First-principles data

1. Be2Ge2AsP3 in C2: HSE06 with spin–orbit coupling undoped Seebeck coefficient (best conducting, 900 K) 113 μV/K, undoped Seebeck coefficient (second, 900 K) 2 μV/K, undoped Seebeck coefficient (third, 900 K) 156 μV/K
2. Ba<sub>2</sub>SiO<sub>4</sub> in P2<sub>1</sub>/m, monoclinic: r²SCAN isochoric specific heat at 298 K 0.363 J/(g K)
3. Au<sub>2</sub>SrO<sub>4</sub> in I4<sub>1</sub>/a, tetragonal: r²SCAN compliances at 0 K (S11 + S12) 6.20 1/TPa, compliances at 0 K (S13) -1.96 1/TPa, compliances at 0 K (S33) 5.22 1/TPa
4. HfPN<sub>3</sub> in C2/c, monoclinic, T/K = 300: r²SCAN median free path (heat carriers) 51 nm, median speed (heat carriers) 3.7 km/s, median lifetime (heat carriers) 15 ps
5. AlLaTe<sub>2</sub> in Pm, monoclinic, holes: r²SCAN with spin–orbit coupling (remark: The undoped crystal's own electrons and holes change the coefficient by 10 μV/K or more up to 10¹⁸ per cm³ at 600 K and up to 10¹⁹ at 900 K, and the second set's often at heavier doping and lower temperature too. Those values hang on the gap, and on giving electrons and holes the same relaxation time. r2SCAN usually makes a gap too narrow. HSE06 gives these bands a gap of 0.56 eV) Seebeck coefficient at 600 K (doping 1e+18 per cm³) 410 μV/K, Seebeck coefficient at 600 K (doping 1e+19 per cm³) 267 μV/K, Seebeck coefficient at 600 K (doping 1e+20 per cm³) 122 μV/K, Seebeck coefficient at 600 K (doping 1e+21 per cm³) 69 μV/K
6. BaCl<sub>2</sub> in P-62m, hexagonal, T/K = 300: r²SCAN+rVV10 frequency below which heat is carried in 100 nm grains (50%) 41 cm-1, frequency below which heat is carried in 100 nm grains (90%) 127 cm-1
7. LiGeNbO<sub>5</sub> in Pnma, orthorhombic: r²SCAN volume 12.3 Å³ per atom; vs measured: volume 12.18 Å³/atom (diffraction)
8. Cd4TeSe3 in R3m: r²SCAN+rVV10 and r²SCAN largest shear thickness coupling k2 1.6 %, largest clamped film e31f 0.20 C/m², largest harvesting figure 0.4 GPa